Computed values

## CeNi2Ge2 (space group I4/mmm)
v2-sregTM results
magnetic moment: 0.11 μB per atom

## Mn2VS4 (space group C2/m)
HSE06 results
magnetic moment: 1.28 μB per atom

## GdY2Ag3In3 (space group Amm2)
PBEsol results
magnetic moment: 0.79 μB per atom

## VAlF5 (space group Immm)
r2SCAN results
magnetic moment: 0.43 μB per atom

## MoGe2O6 (space group C2/c)
r2SCAN results
magnetic moment: 0.22 μB per atom

## Cs2KMoCl6 (space group Fm-3m)
PBEsol results
magnetic moment: 0.30 μB per atom

## TiTaO4 (space group P2/c), (001) facet, film 10.0 angstroms in thickness
PBEsol+U results
magnetic moment: 0.17 μB per atom

## MnFe3Co, slab cut parallel to the (010) plane, approximately 8 Å thick, indexed in the ordered unit cell, with Pd on the outermost Mn sites
r2SCAN results
magnetic moment: 2.43 μB per atom

## CoNi3 (space group P-6m2), (11-20) facet, film 3.7 angstroms in thickness
PBEsol results
magnetic moment: 1.03 μB per atom

## Mg2VO4 (space group Fd-3m)
HSE06 results
magnetic moment: 0.14 μB per atom

## DyCuSn (space group P63mc)
BLYP+U+SOC results
magnetic moment: 1.65 μB per atom

## M-type gadolinium tantalate (space group C2/c)
HSE06 results
magnetic moment: 1.17 μB per atom
observed: saturation moment per atom = 1.147 μB (powder, saturating magnetisation at 2 K and 9 T)